First-principles data

ordered GaTe0.5Se0.5 (space group #164), two-dimensional crystal, 2 layers by PBE+D3(BJ) -> theoretical smallest direct gap 1.106 eV; vs experiment: GaTe0.5Se0.5 (alloy, monoclinic, C2/m): band gap = 1.8 eV (nanostructure, photoluminescence)
4H-ZnS, In on the Zn site (In_Zn) (site 2 of 2), 6.25% In by r²SCAN (remark: doubtful: the moment doesn't fit the electron count, so bands are partly filled on this k-mesh) -> net spin magnetization integrated over the cell 0.667 Bohr magnetons, max. atomic spin moment m_s 0.127 Bohr magnetons
SnPtSe4 (space group #164), Cl on the Se site (Cl_Se) (next to 3 Pt), 1 in 16 by PBE+D3(BJ) -> substitution energy E_sub 0.38 eV
Mg16In2Al3Sn3 (space group P1), far pair by PBE -> d_min(In–In) 5.106 angstrom